Within GFN1-xTB (tight binding), Al5As3P2 in Imm2 (remark: without LO-TO splitting) is found to have a highest optical phonon frequency at Γ of 421 cm^-1.
Cs2SnP2 in Ibam was studied in HSE06, where its theoretical direct gap Eg,dir equals 2.373 eV, its hole effective mass (harmonic mean over directions) equals 1.075 m0, its polycrystalline shear modulus in the Voigt-Reuss-Hill approximation equals 7.61 GPa, its VRH Young's modulus equals 20.01 GPa, its Poisson's ratio (Voigt–Reuss–Hill average) equals 0.315 and its longitudinal sound velocity vl (polycrystalline) equals 2.678 km/s.
Within PBEsol, As3Ga2In2Sb in R3m is found to have a polycrystalline shear modulus in the Voigt-Reuss-Hill approximation of 29.72 GPa, a VRH Young's modulus of 75.88 GPa, a C11 of 100.6 GPa, a C12 of 37.14 GPa, a C13 of 30.64 GPa and a C33 of 111.7 GPa.
Within LDA, MgO2Zn in R3m (+3.6% biaxial strain in the (10-10) plane) is found to have a strain energy per atom of 16.70 meV/atom and a mean in-plane normal stress in the tension-positive convention of 6.379 GPa.
Within AM05, CdSe in Fm-3m (+1.2% biaxial strain in the (110) plane) is found to have a density of states within about 0.2 eV of the Fermi energy of 0.304 states/eV per atom, a ⟨vF⟩ of 4.045 10⁵ m/s, a strain energy per atom of 1.753 meV/atom and a mean in-plane normal stress in the tension-positive convention of 1.230 GPa.
Within r2SCAN+rVV10, GeMoTe3 in R-3 is found to have a crystallographic density Dx of 6.273 g/cm3, a mean nearest-neighbor separation of 2.605 Å, an a-axis lattice constant of 6.988 Å, a c of 20.71 Å and a ⟨d⟩ from the Mo site to its 6 NNs of 2.845 Å.
CdMg2Se2Te2Zn in Pmm2 was studied in r2SCAN, where its E_f equals -0.94 eV atom⁻¹.
Ti5Zn in P4/mmm was studied in BEEF-vdW, where its E_f equals -0.04 eV atom⁻¹.
ScHfN in P-6m2 was studied in PBEsol, where its lowest ω_opt(Γ) (< 0 if imaginary) equals 44.98 cm^-1.
CaCrO4 in I41/amd was studied in PBEsol, where its V/N equals 13.5 Å^3/atom. When it is measured, the volume is 13.89 Å³/atom (diffraction).
Within BEEF-vdW, Pb2CdSnTe4 in P2/m is found to have a polycrystalline shear modulus in the Voigt-Reuss-Hill approximation of 18.48 GPa, a VRH Young's modulus of 47.57 GPa, a Poisson's ratio (Voigt–Reuss–Hill average) of 0.287, a longitudinal sound velocity vl (polycrystalline) of 2.965 km/s, a vt (polycrystal) of 1.621 km/s and a Debye temperature from elastic wave velocities of 165.9 K.
Zr3SnO in Pm-3m was studied in rSCAN (remark: doubtful: it includes the strain energy of another functional's geometry), where its E_f equals -1.31 eV atom⁻¹.
B6P in R-3m was studied in PBEsol, where its mean phonon thermal conductivity κph at a temperature of 300 K equals 192.0 W/(m K), its lattice thermal conductivity κ⊥ (normal to c) at 300 K equals 199.4 W/(m K), its phonon thermal conductivity along the c-axis at 300 K equals 177.1 W/(m K) and its κl,avg (300 K, no isotope scattering) equals 215.7 W/(m K). As measured, it has a thermal conductivity of 0.38 W/(cm K) (polycrystal, 298 K, impure oligocrystalline sample) and a thermal conductivity of 0.38 W/(cm K), or 38 W/(m K) (rhombohedral).
HfNi5 in Cmmm was studied in HSE06, where its V/N equals 11.9 Å^3/atom.
Within PET-OMat-S (machine-learned potential), AlIrMoW in Pmmm is found to have a lowest ω_opt(Γ) (< 0 if imaginary) of 49.58 cm^-1.
Within MACE-MPA-0 (machine-learned potential), LaS6SbSn in P312 is found to have an E_f of -0.63 eV atom⁻¹.